GGA-PBE predicts that tetragonal ordered Hf0.75Zr0.25O2 in I-42m (remark: doubtful) has a harmonic mean of the directional hole effective masses of 1.282 m_0. PET-OMAD-S (machine-learned potential) predicts that hexagonal MoP (11-20) in P63/mmc (12.9 Å slab) has a surface energy σ of 2.0 J/m². HSE predicts that orthorhombic BaSrTiSnO6 in Pmm2 has a theoretical largest gap near E_F of 4.772 eV and a theoretical occupied-unoccupied gap of 4.772 eV. MACE-MPA-0 (machine-learned potential) predicts that cubic MnPtAs (110) in F-43m (8.4 Å slab) has a surface energy σ of 1.0 J/m². GGA-PBEsol predicts that N substituting for O (site 2 of 4) in K5NaSb2O8 in P2 (6.25% N) has a net spin magnetic moment per cell of 1 μB and a maximum spin magnetic moment on a single atom of 0.566 μB. EAM (force field) gives tetragonal Co2AgCu (110) in P4mm (7.6 Å slab) a surface energy σ of 1.5 J/m². MACE-MPA-0+D3(BJ) (machine-learned potential) gives trigonal In9AlGa2Se12 in P31m a Hill-averaged shear modulus G_H of 15.65 GPa, a VRH-averaged elastic modulus E of 40.13 GPa, a Γ-point frequency of the computational cell's topmost phonon branch of 327.4 cm^-1 and an E_mix (ref. In3GaSe4 and In3AlSe4, both P3m1) of -2.807 meV/atom. r²SCAN+D3(BJ) gives a 2D form of 1T-SnSe2 (number of layers: 4) a mean nearest-neighbor separation of 2.712 angstrom, a geometric thickness (center to center of the outermost atoms) of 21.86 angstrom and a mean layer spacing of 6.237 angstrom. HSE06@PBE predicts that monoclinic ordered Ga0.5Al0.5As0.5Sb0.5 (010) in Cm (4.2 Å slab) has a theoretical smallest direct gap of 2.251 eV. MEAM (force field) gives tetragonal TiPt8 (001) in I4/mmm (5.9 Å slab) a surface energy σ of 2.5 J/m². GGA-PBEsol gives a neutral Mo monovacancy (v_Mo) in cubic V2MoRu in Fm-3m (32-site supercell, all Δμ = 0 relative to the elemental phases) a formation enthalpy of 2.4 eV. optB88-vdW gives Al3In9S14 in Pm a density of states within about 0.4 eV of the Fermi energy of 0.166 states/eV per atom. GGA-PBE predicts that a 2D form of monoclinic VNbAs2Br2 in Cm (1 layer thick) has a net spin moment of 0.2 μB per atom. vdW-DF-cx gives the (100) surface of CoB in Pnma (10.2 Å film) (remark: doubtful) a density of states within about 0.2 eV of the Fermi energy of 0.543 states/eV per atom. GGA-PBE predicts that orthorhombic CoNiB2 (010) in Amm2 (8.6 Å slab) (remark: doubtful: it includes the strain energy of another functional's geometry) has a surface energy σ of 2.8 J/m². r²SCAN+rVV10 gives a N-on-O substitution (NO) in zincblende CuO (25% N-doped) a density of states within about 0.4 eV of the Fermi energy of 0.745 states/eV per atom. GGA-PBEsol predicts that triclinic ordered In0.25Ga0.75P0.75As0.25 in P1 has a m_e* of 0.07 m_0. optB86b-vdW gives the (100) surface of Co4Pd3 in C2/m (15.6 Å film) a work function of 4.9 eV. r²SCAN gives a neutral Ge monovacancy (VGe) (next to 1 C) in rhombohedral Ge3C in R3m (28-atom host supercell, Ge-rich regime) (remark: doubtful: it includes the strain energy of another functional's geometry) a formation enthalpy of 0.7 eV. GGA-PBEsol predicts that tetragonal LiCaMg2 in P4/mmm (remark: without LO-TO splitting) has a highest Γ-point phonon frequency of 323 cm^-1. GGA-PBE predicts that monoclinic ordered W0.5Mo0.5GeSi (010) in Cm (6.6 Å slab) has a density of states within about 0.2 eV of the Fermi energy of 0.773 states/eV per atom. DFT-LDA gives a sheet of 2H-MoTe2 in P63/mmc (2 layers) a valence band maximum below the vacuum level of 5.1 eV. When MoTe2 (P63/mmc) is measured, the ionisation energy is 4.9 eV ((0001) face, photoemission). MACE-MPA-0 (machine-learned potential) predicts that monoclinic MoAs2 in C2/m has a volume of 17 Å^3/atom. Measurements on MoAs2 (C2) find a volume of 16.77 Å³/atom (diffraction). SevenNet-0 (machine-learned potential) gives monoclinic AgAuCu3Al5 in Cm an enthalpy of formation of -0.2 eV atom⁻¹.